First-principles data

| Formula | Symmetry | System | lab value | Method | Remark | Calculated electronic band gap [eV] |
|---|---|---|---|---|---|---|
| Sn2Pb3Si3 | Cmm2 | -1% biaxial strain in the (001) plane | - | HSE06 | - | 0.00 |
| Rb₂TlI₃ | Immm | (001)-plane biaxial strain: +1.5%, cell clamped out of plane | - | evGW0@r2SCAN | - | 5.74 |
| LuScAs₂O₈ | I4̄m2 | - | - | HSE06 | - | 5.95 |
| In₃Al₄Sb₇ | R3m | - | - | HSE06 | - | 1.17 |
| BaInAl | I4/mmm | - | - | HSE06 | - | 0.00 |
| In2ZrF6 | P-3m1 | -3.6% biaxial strain in the (0001) plane | - | r²SCAN | - | 3.27 |
| BaFe₂Sb₂ | I4/mmm | - | - | HSE06 | not the ground state | 0.00 |
| ZnY₄Se₇ | Cm | - | - | GW (G0W0 from PBEsol) | - | 1.37 |
| FePt2Zn | P4/mmm | - | - | optB88-vdW | - | 0.00 |
| Tl₂HgSiSe₄ | I4̄2m | - | - | MN12-SX | - | 1.83 |
| NaMgCuF6 | P312 | - | - | HISS | - | 5.15 |
| Ti₂NbPt | Fm3̄m | - | - | AM05 | - | 0.00 |
| Ba4SeS2Te | Pmmm | +0.5% uniaxial strain along [001] | - | r2SCAN0+SOC | - | 3.34 |
| CaAl₂Cu₄ | I4/mmm | at the lattice parameters of CaMg₂Cu₄ | - | r2SCAN-L | - | 0.00 |
| ordered Ag₂Te₀.₅Se₀.₅ | P4mm | - | - | M06-SX | - | 0.86 |
| Ga₇P₃AsSb₃ | R3m | - | - | MS0 | - | 0.00 |
| MgV2Te4 | C2/m | - | - | HSE06 | doubtful: the gap is so narrow that the bands may be crossed or inverted | 0.14 |
| ordered Cs₀.₅Na₀.₅MgAs | P4mm | - | - | PBEsol | - | 0.77 |
| ZnCdSn2O6 | R3 | - | - | HSE06 | - | 2.72 |
| 3C-AlN | - | -3% uniaxial deformation along [110] | unstrained AlN (zincblende, F-43m): band gap 5.34 eV | HSE06 | - | 4.36 |
| BaPt4Ga | F-43m | - | - | MS-PBEl | - | 0.00 |
| YLuPBiO₈ | I4̄m2 | - | - | HSE06 | - | 2.96 |
| AuAlO2 | Pna21 | - | - | DD-r2SCANH | - | 3.98 |
| HfV2WN4 | Pmm2 | - | - | HSEsol | - | 0.00 |
| SrGa₂Te₄ | Cccm | - | SrGa2Te4 (I4/mcm): band gap 0.93 eV (powder, 295 K, diffuse reflectance) | DD-PBE0 | - | 1.11 |
| Ti₃NiRh₂ | P4/mmm | - | - | WC | - | 0.00 |
| LaAu2Sn2 | I4/mmm | - | - | HSE06 | - | 0.00 |
| CsGeO₆I | P312 | - | - | PBEsol+D3 | - | 2.29 |
| wurtzite CdSe | P6₃mc | - | band gap 1.7 eV (300 K) | r2SCANh | - | 1.63 |
| Ir₂RhTe₃S₆ | C2/m | - | - | HISS | - | 0.00 |
| TiSe₂ | Fd3̄m | at the lattice parameters of TiS₂ | unstrained TiSe2 (1T, normal state (1x1x1), P-3m1): band gap 0.08 eV (300 K, ARPES) | r²SCAN | - | 0.00 |
| hexagonal perovskite Ba₅Ta₄O₁₅ | - | uniaxial strain ∥ [11̄00]: +1.6%, transverse dimensions constant | unstrained Ba5Ta4O15 (hexagonal layered perovskite, P-3m1): optical gap 3.97 eV (powder, 298 K, UV-vis diffuse reflectance) | PBEsol | - | 3.06 |